First-principles data

- marcasite-type OsP2 (Pnnm), (010) surface, 5.9 Å film: PET-MAD-S 1.6 (machine-learned potential) surface energy 2.14 J/m²
- zinc-blende InP (F-43m): revPBE+D3(BJ) average volume per atom 25.6 Å3/atom [measured: volume = 25.41 Å³/atom (diffraction)]
- ordered SnS1.25Te0.25Se0.5 (Cm, #8), bismuth replacing sulfur (Bi_S) (site 4 of 4), sublattice concentration 1/10: optB88-vdW DOS within ~0.4 eV of EF 0.224 states/eV per atom
- ordered Ta0.5Nb0.5C (11-20) surface (P-6m2, #187), 9.1 Å thick film: DFT (r2SCAN) (remark: doubtful: it includes the strain energy of another functional's geometry) surface energy 2.59 J/m²
- ordered W0.5Mo0.5S2 (P-6m2, #187), antimony replacing molybdenum (Sb_Mo), sublattice concentration 1/4: PET-OMat-S+D3(BJ) (machine-learned potential) substitutional energy 5.35 eV
- SnSi5Ge6 (P31m, #157), phosphorus replacing germanium (P_Ge) (site 3 of 3), sublattice concentration 1/18: vdW-DF-cx (remark: doubtful: it includes the strain energy of another functional's geometry) substitutional energy 0.26 eV
- intermetallic Hf2MnCo (110) surface (P4/mmm, #123), 4.4 Å thick film: LDA (VWN) (remark: doubtful: it includes the strain energy of another functional's geometry) surface energy 2.34 J/m²
- Be3Ni (I4/mmm): DFT-PBE DOS within ~0.2 eV of EF 0.249 states/eV per atom, ⟨vF⟩ 6.765 10⁵ m/s